Simulation summary

crystal  symmetry  case  theory  remark  result  measured
trigonal AlCNbTi(0001) slab  P-3m1, #164  -  r2SCAN  -  surface energy per unit area 2.32 J m-2  -
tetragonal Bi<sub>2</sub>ClO<sub>4</sub>Sm  P4/mmm, #123  -  r2SCAN, for its lowest face  4f levels left out  surface energy 0.38 J m-2; E<sub>vac</sub> − E<sub>VBM</sub> for this surface 6.95 eV  -
Sn8(SCN)7(SeCN)F8  Cm  -  r2SCAN+rVV10  -  volume 19.6 Å³/atom  -
orthorhombic Nd<sub>3</sub>O<sub>7</sub>Sb(101) slab  Cmcm, #63  -  r2SCAN  4f levels left out  χ (semilocal DFT) 2.49 eV; IE (semilocal DFT) 6.13 eV  -
t-HfO<sub>2</sub>  -  -  r2SCAN+rVV10  -  formation energy from the elements -3.82 eV atom⁻¹  HfO2 (phase not stated): formation enthalpy = -271.5 kcal/mol (298 K)
Mn11Pd21  P4/mmm  (111) surface  the study of a molecule's splitting in DFT (RPBE, on a path from the gas that only a learned potential relaxed)  on the Mn7Pd9 side of (111)  DFT-RPBE O<sub>2</sub> dissociation barrier starting from the gas-phase molecule 0.00 eV  -
CsMoO2F3  Imma  (112) surface  r2SCAN+rVV10  -  surface energy per unit area 0.28 J m-2  -
rhombohedral GaO<sub>6</sub>Sc<sub>3</sub>  R-3, #148  -  HSE06  -  calculated band gap 6.29 eV  -
monoclinic NaO<sub>7</sub>V<sub>3</sub>(010) slab  C2, #5  -  r2SCAN  may be polar  surface energy per unit area 0.72 J m-2  -
orthorhombic CaMnO<sub>3</sub>  Pnma, #62  -  HSE06  -  formation energy from the elements -2.29 eV atom⁻¹  formation enthalpy = -1238 kJ/mol (powder)
orthorhombic Ni<sub>8</sub>Si<sub>2</sub>Zn(101) slab  Immm, #71  spin polarisation off  r2SCAN  -  vacuum work function 4.54 eV  -
rhombohedral GaMnV<sub>6</sub>(01-15) slab  R-3m, #166  -  r2SCAN  -  vacuum work function 4.14 eV  -
MgCd3S4  Pmn21  -  r2SCAN  -  volume 24.6 Å³/atom  -
Hf15CdSi16  Cm  -  r2SCAN  -  formation energy from the elements -0.74 eV atom⁻¹  -
tetragonal AlTcZr<sub>2</sub>  P4/mmm, #123  -  r2SCAN  -  formation energy from the elements -0.51 eV atom⁻¹  -
double perovskite La<sub>2</sub>LiMoO<sub>6</sub>  -  -  HSE06  -  volume 12.6 Å³/atom  volume = 12.54 Å³/atom (295 K, diffraction)
tetragonal La<sub>2</sub>Rh<sub>4</sub>Sb<sub>3</sub>Sn  P-4m2, #115  -  r2SCAN  -  shear modulus 41 GPa; modulus of elasticity 111 GPa  -
monoclinic O<sub>5</sub>SiW  C2/c, #15  -  r2SCAN  -  D<sub>calc</sub> 5.51 g cm⁻³; decomposition energy ΔE<sub>d</sub> (compound minus competing phases) 62 meV atom⁻¹; atomization energy per atom 6.39 eV atom⁻¹  -
orthorhombic PbSe<sub>3</sub>Te  Pnma, #62  -  r2SCAN+rVV10  -  magnetic moment 0.00 μB/atom  -
tetragonal O<sub>6</sub>TaTi<sub>2</sub>  P4<sub>2</sub>/mnm, #136  -  r2SCAN  -  D<sub>calc</sub> 6.26 g cm⁻³; decomposition energy ΔE<sub>d</sub> (compound minus competing phases) -5 meV atom⁻¹; atomization energy per atom 7.03 eV atom⁻¹; Fermi-level density of states 0.17 per eV per atom  -
tetragonal AgAlCd<sub>2</sub>Te<sub>4</sub>  I-42m, #121  -  r2SCAN+rVV10  -  volume 32.4 Å³/atom  -
tetragonal AsNb<sub>5</sub>Si<sub>2</sub>(310) slab  I4/mcm, #140  -  r2SCAN+rVV10  -  vacuum work function 4.04 eV  -
hexagonal GaMnNi  P6<sub>3</sub>/mmc, #194  -  r2SCAN  -  D<sub>calc</sub> 7.83 g cm⁻³; decomposition energy ΔE<sub>d</sub> (compound minus competing phases) -29 meV atom⁻¹; atomization energy per atom 3.94 eV atom⁻¹; Fermi-level density of states 0.39 per eV per atom  -
Y2Ni4Ga3  Cmce  (130) surface, no spin  r2SCAN  -  surface energy per unit area 1.47 J m-2  -
Cs2HfF6  P-3m1  -  r2SCAN  -  shear modulus 12 GPa; modulus of elasticity 32 GPa  -
orthorhombic BNbNi  Cmcm, #63  -  r2SCAN  -  formation energy from the elements -0.60 eV atom⁻¹  -
tetragonal O<sub>4</sub>SnV(100) slab  I4<sub>1</sub>md, #109  -  r2SCAN+U+rVV10  -  surface energy per unit area 0.97 J m-2  -
orthorhombic CuPd<sub>2</sub>Pt(100) slab  Cmmm, #65  -  r2SCAN  -  surface energy per unit area 1.90 J m-2  -
tetragonal Co<sub>4</sub>Fe<sub>5</sub>  I4/mmm, #139  -  r2SCAN  54% if the elements aren't told apart  percentage area of the main crystallographic form in the equilibrium habit 33 %  -
cubic Ga<sub>12</sub>MgY<sub>4</sub>  Im-3m, #229  -  r2SCAN  -  volume 19.4 Å³/atom  -
tetragonal Ac<sub>5</sub>GaTe<sub>4</sub>  I4/m, #87  -  r2SCAN  -  D<sub>calc</sub> 7.54 g cm⁻³; decomposition energy ΔE<sub>d</sub> (compound minus competing phases) 4 meV atom⁻¹; atomization energy per atom 4.54 eV atom⁻¹; Fermi-level density of states 0.40 per eV per atom  -
hexagonal AlC<sub>2</sub>Ta<sub>3</sub>  P6<sub>3</sub>/mmc, #194  -  r2SCAN  -  surface energy of the most stable facet and termination 2.28 J m-2; work function Φ for the most stable facet and termination 3.88 eV  -